Computed values

Within r²SCAN+D3, B2 YIr [Pm-3m] is found to have a formation energy of -0.87 eV per atom. Experimentally, YIr (Pm-3m) has a formation enthalpy of -132 kJ/mol (powder, direct synthesis calorimetry at 1473 K).
Within revPBE+D3, Ca3Cr2Si3O12 [Ia-3d] is found to have a formation energy of -2.76 eV per atom. In experiments on Ca3Cr2Si3O12 (Ia-3d), the formation enthalpy is -6034.6 kJ/mol (uvarovite, 298 K).
Within PBE, Cs2TeI6 [Fm-3m] is found to have a formation energy of -0.83 eV per atom.
skutterudite LaOs4Sb12 was studied in revPBE+D3, where its formation energy equals -0.23 eV per atom.
Tl2BiP2S7 [C2/c] was studied in rev-vdW-DF2, where its formation energy equals -0.41 eV per atom.
Tl4PbTe3 [I4/mcm] was studied in r2SCAN, where its formation energy equals -0.41 eV per atom.
Within BEEF-vdW, tetragonal TiBe12 is found to have a formation energy of -0.14 eV per atom.
Within PBE0, chalcopyrite AgAlSe2 is found to have a formation energy of -0.78 eV per atom.
Within r²SCAN0, B2 IrAl [Pm-3m] is found to have a formation energy of -1.33 eV per atom. In experiments on it, the formation enthalpy is -185.5 kJ/mol, or -0.9613 eV/atom (powder, direct synthesis calorimetry).
cubic perovskite BaIrO3 was studied in r²SCAN+rVV10, where its formation energy equals -1.78 eV per atom.
Within optB88-vdW, CaTaO2N [Pmc21] is found to have a formation energy of -2.70 eV per atom.
Within optB86b-vdW, MgSiO3 ilmenite is found to have a formation energy of -2.89 eV per atom. Measurements on it find a formation enthalpy of -1486.6 kJ/mol (ilmenite, 298.15 K).
Within RPBE, BaNd2CuO5 [P4/mbm] is found to have a formation energy of -2.39 eV per atom.
B2 ScRh [Pm-3m] was studied in PBE, where its formation energy equals -1.01 eV per atom. Measurements on ScRh (Pm-3m) find a formation enthalpy of -189 kJ/mol (powder, direct synthesis calorimetry).
NaLuS2 [R-3m] was studied in PBE, where its formation energy equals -1.83 eV per atom.
9R-BaRuO3 [R-3m] was studied in LDA, where its formation energy equals -2.17 eV per atom.
marcasite-type OsAs2 was studied in HSE06, where its formation energy equals -0.37 eV per atom.
Within BEEF-vdW, Ba(IO3)2·H2O [C2/c] is found to have a formation energy of -1.06 eV per atom. In the lab, it shows a formation enthalpy of -1.155 eV/atom (monoclinic, 298 K).
AlB2-type HfB2 [P6/mmm] (r²SCAN-relaxed geometry) was studied in RPA, where its formation energy equals -1.03 eV per atom. Measurements on it find a formation enthalpy of -80 kcal/mol (298 K).
Within r2SCAN, corundum-type V2O3 is found to have a formation energy of -2.65 eV per atom. Measurements on it find a formation enthalpy of -1238 kJ/mol (298 K).
Within r²SCAN+rVV10, α-Bi2O2(SeO3) [Aem2] is found to have a formation energy of -1.26 eV per atom. Measurements on it find a formation enthalpy of -959.49 kJ/mol (298.15 K, solution reaction calorimetry).
RbAuCl4 [C2/c] was studied in rVV10, where its formation energy equals -1.11 eV per atom. When it is measured, the formation enthalpy is -614 kJ/mol, or -1.06 eV/atom (isoperibol solution calorimetry).
Within PET-MAD (a learned potential that was trained on r²SCAN), at its own relaxed structure and not DFT's, L12 PdCu3 [Pm-3m] is found to have a formation energy of -0.10 eV per atom.
Within HSE06, orthorhombic ZnGeN2 [Pna21] is found to have a formation energy of -0.26 eV per atom.